First-principles data

cubic KTO, (001) plane strained biaxially by +2%, remaining dimensions unchanged by PBE0 => theoretical band gap Eg 4.02 eV [lab value: unstrained KTaO3 (Pm-3m): band gap 3.5 eV (powder, diffuse reflectance)]
monoclinic Li2Mn3AsO8 (C2/m, No. 12) by PBE+U => largest atomic spin magnetic moment 3.870 Bohr magnetons
cassiterite (tin dioxide) by GW (G₀W₀@PBE) => theoretical band gap Eg 2.48 eV [lab value: band gap 3.6 eV (300 K, optical)]
orthorhombic VMn3O8 (Pmmm, No. 47) by LDA => magnetization M 0.27 μ_B/atom
alpha-cristobalite germania (P41212, No. 92) by rSCAN (remark: doubtful: it includes the strain energy of another functional's geometry) => relative energy E_rel (reference: C2/c structure) -32.00 meV atom⁻¹
monoclinic ZrPtSe4 (P2/m, No. 10), [001]–[010] shear strain: +3.38% by rev-vdW-DF2 => theoretical band gap Eg 0.00 eV
tetragonal CaTi3O6 (P4/mmm, No. 123) by MACE-MPA-0 (machine-learned potential) (remark: without LO-TO splitting) => highest optical phonon frequency at Γ 739 1/cm
cubic Mo4GaSe8 (F-43m, No. 216), -1.2% (110) biaxial strain by GGA-PBEsol => largest atomic spin magnetic moment 0.147 Bohr magnetons, strain energy Es 0.674 meV atom⁻¹, average in-plane normal stress (+ tensile, − compressive) -1.573 GPa